Compound	Space group	System	Theory	Remark	Average volume per atom [Å^3/atom]	expt.
GaPSe4	P-42c	-	DFT (LDA)	doubtful: it relaxed to a cell whose proportions differ from the given one's by over 8%	26.0	-
Au2 Ba3 Cl2 O4 Sr1	No. 8	-	SevenNet-l3i5 (machine-learned potential)	-	25.7	-
Ag5 Cu1 La4 Pt2	No. 42	-	HISS	-	24.2	-
Ag1 Se2 Y1	No. 164	-	hybrid DFT (HSE06)	-	24.2	-
SrAuPtSi2	I-4m2	-	DFT (r2SCAN)	-	19.1	-
As1 Ca2 N1 Sr1	No. 123	-	mBEEF	-	23.5	-
AlAs (aluminum arsenide)	-	biaxially strained by +1% in the (111) plane	DFT-PBEsol	-	23.3	unstrained AlAs (F-43m): volume = 22.67 Å³/atom (diffraction)
B4 N3 P1	No. 156	-	DFT (LDA)	-	7.0	-
AgTlSSe	I212121	-	DFT (r2SCAN)	-	27.4	-
Nb2 Ni1 Pt1	No. 123	-	DFT (LDA)	-	14.8	-
Al1 As1 B3 P3	No. 38	1.5 GPa	OFR2	-	14.2	-
Ag2 Be1 Se4 Sn1	No. 82	-	hybrid DFT (HSE06)	-	24.6	-
Au1 Li1 Nb1	No. 67	-	DFT-PBEsol	-	16.5	-
Ni3 S1	No. 63	-	DFT (r2SCAN)	-	11.6	-
Nb1 O10 V3	No. 1	-	HSE03	-	19.0	-
Ge4 Mn1 Ti7	No. 12	biaxially strained by +1.6% in the (001) plane	PET-OMAD-S (machine-learned potential)	-	15.5	-